Simulation summary

DFT (r2SCAN) predicts that lithium tetrathioantimonate in Pmn2<sub>1</sub>, no. 31 has an enthalpy of formation of -0.99 eV atom⁻¹.
r²SCAN with independent particles and rev-vdW-DF2's gap, where absorption reaches 1 per μm gives MgCd<sub>3</sub>Se<sub>4</sub> in P-43m, no. 215 a threshold energy hν for an absorption coefficient of 1 per micron of 0.98 eV.
DFT (r2SCAN) predicts that CaBN in C2/m has a net magnetization of 0.00 μB per atom.
r²SCAN+rVV10 predicts that tetratitanium heptaoxide in C2/m, no. 12 has an atomic volume of 10.6 Å³/atom. In experiments on Ti4O7 (P-1), the volume is 10.59 Å³/atom (diffraction).
hybrid DFT (HSE06) predicts that Bi2ZrMoO8 in C2 has a calculated band gap E<sub>g</sub> of 2.56 eV.
hybrid DFT (HSE06) predicts that Rb<sub>2</sub>Hf<sub>3</sub>O<sub>7</sub> in P2/m, no. 10 has a calculated direct band gap of 5.83 eV.
DFT (r2SCAN) gives lanthanum carbide in Cmcm, no. 63 an enthalpy of formation of -0.22 eV atom⁻¹. Measurements on LaC2 (I4/mmm) find a formation enthalpy of -17 kcal/mol, or -0.246 eV/atom (298 K).
DFT (r2SCAN) predicts that TlBa<sub>2</sub>TeO<sub>6</sub> in R-3, no. 148 has a net magnetization of 0.00 μB per atom.
DFT (r2SCAN) gives BaBeSiO<sub>4</sub> in R3, no. 146 a ρ of 4.14 g cm⁻³ and a cohesive energy per atom of 6.31 eV atom⁻¹.
r²SCAN+rVV10 predicts that PdPt2S6 in P-3m1 has a ρ of 6.58 g cm⁻³, an energy above the convex hull of competing phases of 37 meV atom⁻¹ and a cohesive energy per atom of 4.28 eV atom⁻¹.
r²SCAN+rVV10 gives MgSi<sub>2</sub>B<sub>12</sub> in Pnma, no. 62 a net magnetization of 0.00 μB per atom.
anisotropic Eliashberg theory in r²SCAN gives NaCaPdH<sub>6</sub> in F-43m, no. 216 an anisotropic Migdal–Eliashberg critical temperature T<sub>c</sub> calculated with r²SCAN of 6.3 K.
r²SCAN, static, by perturbation theory predicts that Cs<sub>2</sub>BeTiO<sub>4</sub> in F-43m, no. 216 has a powder-averaged static SHG coefficient of 4.04 pm/V and a maximum co-polarised NLO coefficient d in the static limit of 5.52 pm/V.
DFT (r2SCAN) predicts that IrZn2 in Cmcm has an atomic volume of 13.7 Å³/atom.
a learned potential, quasi-harmonic to first order, on a structure that the potential relaxed and DFT didn't gives Li4ZnP2 in Pmm2 a mean linear thermal expansivity at 300 K calculated with a machine-learned force field (MLFF) of 24.6 ×10⁻⁶ K⁻¹, a mean Grüneisen constant at 300 K using a machine-learned force field of 1.55, a (∂P/∂T)_V at 300 K from a machine-learned interatomic potential of 3.78 MPa/K, a MLIP-predicted coefficient of thermal expansion α<sub>a</sub> at 300 K of 30.2 ×10⁻⁶ K⁻¹, a MLIP-predicted axial thermal expansion coefficient α<sub>b</sub> at 300 K of 19.6 ×10⁻⁶ K⁻¹ and a thermal expansion coefficient along the c axis at 300 K from a machine-learned potential of 24.0 ×10⁻⁶ K⁻¹.
DFT (r2SCAN) predicts that LiCdBSe<sub>3</sub> in Cc, no. 9 has an atomic volume of 23.5 Å³/atom.